According to r2SCAN+D3(BJ), Si2O3H2 [#148] has a lattice constant a of 8.862 Å, a cell length c of 14.76 Å, a ρ_calc of 2.109 g/cm^3, an average nearest-neighbor distance of 1.526 Å, a min. Si–1NN distance of 1.452 Å and a longest center-to-vertex distance in the Si coordination polyhedron of 1.624 Å. Experimentally, it has a = 9.131, c = 15.357 Å (diffraction) and a density of 1.88 g/cm³ (293 K).

According to r²SCAN, Sn4GePb7 [Cm] has an average volume per atom of 38.0 Å³ per atom.

At the RPBE level, an isolated sheet of CuInAsCl (remark: doubtful) shows a DOS within ~0.2 eV of E_F of 0.524 states/eV per atom.

At the PBE level, W4TaN5 [I4/m] (at 3 GPa) shows a computed band gap of 0.00 eV.

At the MACE-MPA-0+D3(BJ) (machine-learned potential) level, ordered Ge0.25Si0.75O2 [#149] shows an enthalpy of formation of -2.67 eV/atom.

At the GW (G₀W₀@PBE) level, zinc blende gallium(III) nitride shows a computed minimum direct band gap of 2.729 eV. Measurements on GaN (F-43m) find a band gap of 3.23 eV (zincblende, direct, modulated photoreflectance).

According to SevenNet-l3i5 (machine-learned potential), TaNbCN [#31] has an average volume per atom of 11.4 Å³ per atom.

At the PBE level, ordered Sn0.5Si0.5O2 [#65] (+2% biaxial strain in the (010) plane) shows a longest center-to-vertex distance in the Si coordination polyhedron of 1.902 Å and a (010) out-of-plane strain of -0.409 %.

At the GFN1-xTB (tight binding) level, ordered Sn0.125Si0.875 [#156] (+2% biaxial strain in the (0001) plane) shows an average volume per atom of 23.8 Å³ per atom.

According to PBE, CuAlSSe [#9] has a computed band gap of 1.10 eV.

At the PBE level, cubic SrF2 [Fm-3m] shows an average volume per atom of 16.7 Å³ per atom. In the lab, SrF2 (Fm-3m) shows a volume of 16.26 Å³/atom (diffraction).

According to PBEsol, an isolated sheet of CoBr2 (cobalt dibromide) has a largest atomic spin magnetic moment of 2.383 μB.

According to PBEsol, HfZr2TiO8 [#115] (remark: doubtful: it includes the strain energy of another functional's geometry) has an enthalpy of formation of -3.40 eV/atom.

At the r²SCAN level, Fe5Ni [#65] shows a DOS within ~0.2 eV of E_F of 0.704 states/eV per atom, a spin polarization ratio near the Fermi energy of -61.97 % and a largest atomic spin magnetic moment of 2.771 μB.

According to LDA (VWN), TaWO4 [#65] has a DOS within ~0.2 eV of E_F of 0.442 states/eV per atom.

At the SevenNet-l3i5 (machine-learned potential) level, ordered Co2Ge0.5Si0.5 [#26] shows an enthalpy of formation of -0.33 eV/atom.